Computed values

SbGa3N3As (P3m1) was studied in DFT-LDA (remark: doubtful: it includes the strain energy of another functional's geometry), where its E_f equals -0.19 eV per atom.
Within DD-r²SCANH, tin(IV) sulfide (SnS2) (I-42d) is found to have a computed VBM–CBM gap of 3.48 eV. Experimentally, SnS2 (P-3m1) has a band gap of 2.14 eV (300 K, optical absorption).
AuPt3 (I4/mmm) was studied in AM05, where its electronic DOS in a window of about ±0.2 eV centered on the Fermi energy equals 1.398 states/eV per atom and its mean Fermi velocity ⟨v_F⟩ equals 3.208 10⁵ m/s.
kotulskite (palladium monotelluride) (P6_3/mmc) (under uniaxial strain of -0.75% in the [0001] direction) was studied in v2-sregTM, where its electronic DOS in a window of about ±0.2 eV centered on the Fermi energy equals 0.529 states/eV per atom.
Within ωB97X, S3SeSr4 (Pm-3m) is found to have a computed VBM–CBM gap of 7.92 eV.
MgS3Zn2 (R3m) was studied in DD-PBE0, where its computed E_g (direct) equals 3.820 eV.
Ga5NPAs3 (Cm) was studied in r2SCAN meta-GGA, where its average volume per atom equals 19.5 Å³ per atom.
Within r2SCAN meta-GGA, Be2Se2TeZn (I-4m2) is found to have an average volume per atom of 20.8 Å³ per atom.
Mg2Hg5Se2Te5 (R3m) was studied in r2SCAN meta-GGA, where its average volume per atom equals 33.0 Å³ per atom.
InSb2Zn2 (P-3m1) was studied in HSE06 hybrid DFT, where its B_0 equals 44 GPa.
Au2CuIn (P4/mmm) was studied in r2SCAN meta-GGA (remark: without LO-TO splitting), where its maximum zone-center phonon frequency (no LO-TO splitting) equals 155 1/cm.
Al4CaPb2Pt2Sr (Amm2) was studied in HSE06 hybrid DFT, where its average volume per atom equals 22.3 Å³ per atom.